Calculated properties

orthorhombic Yb<sub>3</sub>Rh<sub>3</sub>Ga<sub>8</sub> [Immm, orthorhombic]
functional: the Hubbard-I limit (on PBEsol, with multiplets scaled to measurement)
f-ion valence in the Hubbard-I approximation: 3
VB → f electron transfer energy in the Hubbard-I limit: 0.3 eV

tetragonal YbNiPF [P4/nmm, tetragonal]
functional: the Hubbard-I limit (on PBEsol, with multiplets scaled to measurement)
f-ion valence in the Hubbard-I approximation: 2

monoclinic YbGa<sub>4</sub> [C2/m, monoclinic]
functional: the Hubbard-I limit (on PBEsol, with multiplets scaled to measurement)
f-ion valence in the Hubbard-I approximation: 2

cubic Yb<sub>3</sub>AlC [Pm-3m, cubic]
functional: the Hubbard-I limit (on PBEsol, with multiplets scaled to measurement)
f-ion valence in the Hubbard-I approximation: 3
VB → f electron transfer energy in the Hubbard-I limit: 1.0 eV

hexagonal Nd<sub>3</sub>HfSb<sub>5</sub> [P6<sub>3</sub>/mcm, hexagonal]
functional: the Hubbard-I limit (on PBEsol, with multiplets scaled to measurement)
f-ion valence in the Hubbard-I approximation: 3
VB → f electron transfer energy in the Hubbard-I limit: 2.1 eV

tetragonal YbIrIn<sub>5</sub> [P4/mmm, tetragonal]
functional: the Hubbard-I limit (on PBEsol, with multiplets scaled to measurement)
f-ion valence in the Hubbard-I approximation: 2

cubic YbGa<sub>3</sub> [Pm-3m, cubic]
functional: the Hubbard-I limit (on PBEsol, with multiplets scaled to measurement)
f-ion valence in the Hubbard-I approximation: 3
VB → f electron transfer energy in the Hubbard-I limit: 0.7 eV

NaHoTi2O6 [Pmn21]
functional: the Hubbard-I limit (on PBEsol, with multiplets scaled to measurement)
f-ion valence in the Hubbard-I approximation: 3
VB → f electron transfer energy in the Hubbard-I limit: 5.8 eV